Calculated properties

According to SevenNet-l3i5+D3(BJ) (machine-learned potential), C3H5AuFAs in P21/m has an average volume per atom of 9.4 A^3/atom.
At the r²SCAN+D3(BJ) level, C$_{10}$H$_{12}$As$_{2}$O$_{4}$ in P$\bar{1}$, #2 shows an average volume per atom of 10.7 A^3/atom.
According to DFT-PBEsol, RbBi2 in Fd-3m has an average volume per atom of 35.6 A^3/atom.
At the DFT-HSE06 level, RbKPb$_{2}$Bi$_{2}$ in P3m1, #156 shows an average volume per atom of 41.6 A^3/atom.
At the DFT-r2SCAN level, BaAu$_{5}$ in P6/mmm, #191 shows an average volume per atom of 22.3 A^3/atom. As measured, it has a volume of 21.23 Å³/atom (diffraction).
According to BEEF-vdW, CaSn$_{2}$Te$_{3}$ in P$\bar{3}$m1, #164 ((0001)-plane biaxial strain: +2%) has an average volume per atom of 35.1 A^3/atom.
At the DFT-PBEsol level, Cu$_{2}$CrGeSe$_{4}$ in I$\bar{4}$2m, #121 shows an average volume per atom of 21.6 A^3/atom.
According to DFT-r2SCAN, Zr2CoSi2 in C2/m (-0.75% uniaxial strain along [001]) has an average volume per atom of 15.8 A^3/atom.
According to SevenNet-0 (machine-learned potential), Ti2Ru3IrCo2 in Pmm2 (remark: doubtful: it relaxed to a cell whose proportions differ from the given one's by over 8%) has an average volume per atom of 13.5 A^3/atom.
According to DFT-r2SCAN, W$_{2}$MoO$_{6}$ in P$\bar{3}$1m, #162 has an average volume per atom of 10.8 A^3/atom.
At the DFT-HSE06 level, Ta$_{5}$WNb$_{6}$ in Immm, #71 shows an average volume per atom of 17.8 A^3/atom.
According to LAK, silver aluminum disulfide in R3m, #160 has an average volume per atom of 19.1 A^3/atom. In experiments on AgAlS2 (P3m1), the volume is 18.14 Å³/atom (diffraction).
According to rVV10, aurous cyanide in R3m, #160 has an average volume per atom of 18.6 A^3/atom.
At the HISS level, Y$_{3}$CuSe$_{6}$ in P$\bar{1}$, #2 (+3% [001] uniaxial strain) shows an average volume per atom of 25.5 A^3/atom.
At the GFN1-xTB (tight binding) level, B$_{5}$N$_{4}$Sb in Imm2, #44 shows an average volume per atom of 7.9 A^3/atom.
At the HISS level, Ba$_{3}$Al$_{2}$In$_{4}$ in C2/m, #12 (pressurized to 3 GPa) shows an average volume per atom of 29.9 A^3/atom.
At the GFN1-xTB (tight binding) level, Ga3Al2As5 in I-4m2 shows an average volume per atom of 23.1 A^3/atom.
According to MS2, Pb2AlTaO6 in P4/mmm has an average volume per atom of 12.2 A^3/atom.
According to PET-OMat-S (machine-learned potential), FeCoPd$_{4}$Mn$_{10}$ in C2/m, #12 has an average volume per atom of 13.3 A^3/atom.
At the DFT-PBEsol level, MoNi$_{7}$ in P$\bar{6}$m2, #187 shows an average volume per atom of 10.9 A^3/atom.
At the DFT-PBEsol level, BWO in Aea2, #41 ((001)-plane biaxial strain: -3%) shows an average volume per atom of 13.1 A^3/atom. In experiments on unstrained Bi2WO6 (Pca21), the volume is 13.55 Å³/atom (diffraction).
According to DFT-r2SCAN, Ti$_{7}$Rh$_{6}$ in R$\bar{3}$m, #166 has an average volume per atom of 15.4 A^3/atom.
According to LAK, NaCdPbSb in F$\bar{4}$3m, #216 has an average volume per atom of 30.8 A^3/atom.
At the DFT-HSE06 level, Mn$_{4}$AgC$_{2}$As in P$\bar{6}$m2, #187 (remark: doubtful) shows an average volume per atom of 13.4 A^3/atom.